Calculated properties

## ZrTiO$_4$ (zirconium titanate) (P$\bar{4}$m2)
DFT (LDA) results
atomic volume: 10.1 Å3/atom

## SnGeSeTe (Pmn2$_1$), +3% (010) biaxial strain
rev-vdW-DF2 results
atomic volume: 29.0 Å3/atom

## AlB$_3$N$_2$P$_2$ (R3m), P = 9 GPa
GFN1-xTB (tight binding) results
atomic volume: 10.0 Å3/atom

## 1T-hafnium(IV) selenide (P$\bar{3}$m1), -1.5% (0001) biaxial strain
r²SCAN+rVV10 results
atomic volume: 24.6 Å3/atom

## LiLa4AuO8 (Cmmm)
DFT-PBEsol results
atomic volume: 14.4 Å3/atom
lab value: volume = 14.80 Å³/atom (diffraction)

## SbScS$_3$ (R3c), P = 0.5 GPa
DFT (LDA) results
atomic volume: 22.0 Å3/atom

## Ti2RuAlO6 (C2/m), at 12 GPa
PET-OMat-S (machine-learned potential) results
atomic volume: 10.6 Å3/atom

## PtNiGeSi (Pmn21)
DFT (LDA) results
atomic volume: 13.9 Å3/atom

## NbYMn$_2$O$_6$ (Cc)
DFT-r2SCAN results
atomic volume: 13.5 Å3/atom

## VHf$_3$C$_2$N$_2$ (P3m1)
DFT-PBEsol results
atomic volume: 11.4 Å3/atom

## SnIn$_4$Ni$_5$ (Cm)
DFT-r2SCAN results
atomic volume: 16.6 Å3/atom

## Ge$_2$SiC (P3m1), P = 16 GPa
LAK results
atomic volume: 16.2 Å3/atom

## Ga4TeSeS2 (P3m1)
PET-OMat-S+D3(BJ) (machine-learned potential) results
atomic volume: 24.3 Å3/atom

## WMoS4 (P-3m1), +0.5% biaxial strain in the (0001) plane
MACE-MPA-0+D3(BJ) (machine-learned potential) results
atomic volume: 18.0 Å3/atom

## fcc columbium
ADP (force field) results
atomic volume: 17.3 Å3/atom
lab value: Nb (Im-3m): volume = 18.56 Å³/atom (diffraction)

## GaIn$_2$BiO$_6$ (R3)
DFT-r2SCAN results
atomic volume: 12.8 Å3/atom